First-principles data

GaBiF$_6$ in R$\bar{3}$, -1% biaxial strain parallel to (11$\bar{2}$0); DFT-r2SCAN; volume 14 Å³ per atom
SnHfO$_4$ in P2$_1$/m; DFT-r2SCAN (remark: without LO-TO splitting); highest zone-center phonon frequency 707 cm⁻¹
GaPS2Se2 in P1; DFT-HSE06; calculated band gap 2.9 eV
Sb3GaS4Te2 in Cm; DFT (LDA); volume 30 Å³ per atom
K2AgRhH6 in P-3m1, on the lattice of Rb2AgRhH6; evGW0@r²SCAN; calculated smallest direct gap 4.486 eV
SnPb$_2$MgS$_4$ in P2/m, [100] axis strained uniaxially by -1.2%; SCAN; volume 24 Å³ per atom
MgZnO2 in Cmmm, +0.5% biaxial strain in the (001) plane; WC; energy relative to the unstrained cell 0.262 meV/atom; mean in-plane stress, positive in tension 0.638 GPa
Bi2S3 in R-3c, -0.8% uniaxial strain along [0001]; DFT-r2SCAN; volume 28 Å³ per atom [expt.: unstrained Bi2S3 (Pnma): volume 24.91 Å³/atom (diffraction)]
TiNbO4 in I-4m2, +2% uniaxial strain along [001]; DFT-r2SCAN; lowest optical phonon at the zone centre (negative if imaginary) 75.63 cm⁻¹
Sn$_3$S$_5$Se in P3m1; HSE06+D3(BJ); calculated smallest direct gap 0.766 eV
Cu$_2$Ca$_2$Ge$_2$C in C2/m; DFT-PBEsol; volume 17 Å³ per atom
InTaO4 in Cmmm; PET-OMAD-S (machine-learned potential) (remark: without LO-TO splitting); highest zone-center phonon frequency 785 cm⁻¹ [expt.: InTaO4 (P2/c): highest zone-centre phonon 829 cm⁻¹ (powder, Raman scattering)]
Sn$_2$Co in I4/mcm, [110] axis strained uniaxially by -1.5%; DFT-r2SCAN; volume 18 Å³ per atom [expt.: unstrained Sn2Co (I4/mcm): volume 18.42 Å³/atom (diffraction)]
rubidium potassium magnesium antimonide (RbKMg2Sb2) in P4mm; vdW-DF-cx; calculated band gap 1.3 eV
Al$_2$Cu$_3$Ni in Cmmm; DFT-r2SCAN; density of states within about 0.2 eV of the Fermi level 0.355 states/eV per atom
cubic FeLaO$_3$; TM (remark: doubtful); volume 11 Å³ per atom [expt.: FeLaO3 (Pnma): volume 12.11 Å³/atom (diffraction)]